First-principles data

HfAl4GeSb (P21/c, no. 14) by DFT (r2SCAN) => calculated band gap 0.0 eV
Ta4V13Cr3B16 (I4/m, no. 87) by DFT (r2SCAN) => calculated band gap 0.0 eV
YbS2 (Pa-3, no. 205) by hybrid DFT (HSE06) => calculated band gap 1.8 eV
Ti2GeO2 (P1, no. 1) by DFT (r2SCAN) => calculated band gap 0.0 eV
Fe3Ni17Ge4 (P-62m, no. 189) by DFT (r2SCAN) => calculated band gap 0.0 eV
CsAu (F-43m) by hybrid DFT (HSE06) => calculated band gap 3.4 eV [observed: CsAu (CsCl type, Pm-3m): optical gap = 2.6 eV (298 K)]
AlB2O4(OH) (P21/c, no. 14) by DFT (r2SCAN) => calculated band gap 7.0 eV
Y3AlN4 (Cmc21, no. 36) by DFT (r2SCAN) => calculated band gap 1.3 eV
ZnW2O5 (Cmmm, no. 65) by DFT (r2SCAN) => calculated band gap 0.0 eV
Re2OsC (P63mc, no. 186) by hybrid DFT (HSE06) => calculated band gap 0.0 eV
BaMn2O4 (I41/a, no. 88) by r2SCANh => calculated band gap 3.3 eV
Cs7(CN)Br6 (R3, no. 146) by r2SCANh => calculated band gap 6.0 eV
Mg2NbN3 (P21/c) by hybrid DFT (HSE06) => calculated band gap 2.2 eV
Sr2AlRuO6 (Fm-3m) by hybrid DFT (HSE06) => calculated band gap 1.9 eV
YFeC (Pnma, no. 62) by DFT (r2SCAN) => calculated band gap 0.0 eV
Bi2MnSnS6 (P21, no. 4) by r2SCAN+rVV10 => calculated band gap 0.7 eV
Li2HgO2 (R-3m, no. 166) by hybrid DFT (HSE06) => calculated band gap 3.3 eV
αII-VO(PO4) by hybrid DFT (HSE06) => calculated band gap 3.1 eV
LaAuSe (Pnma) by hybrid DFT (HSE06) => calculated band gap 0.2 eV
tetragonal LaBiOS2 by HSE06 with spin-orbit coupling => calculated band gap 0.7 eV [observed: band gap = 1.1 eV (layered BiS2-type, ceramic, 300 K, ultraviolet photoemission)]
ScVN2 (I41/amd, no. 141) by DFT (r2SCAN) => calculated band gap 0.0 eV
Zr3O2 (R-3c, no. 167) by DFT (r2SCAN) => calculated band gap 0.0 eV
B2PS (P-3m1) by hybrid DFT (HSE06) => calculated band gap 1.6 eV
Ba3(AsO4)2 (R-3m) by hybrid DFT (HSE06) => calculated band gap 6.3 eV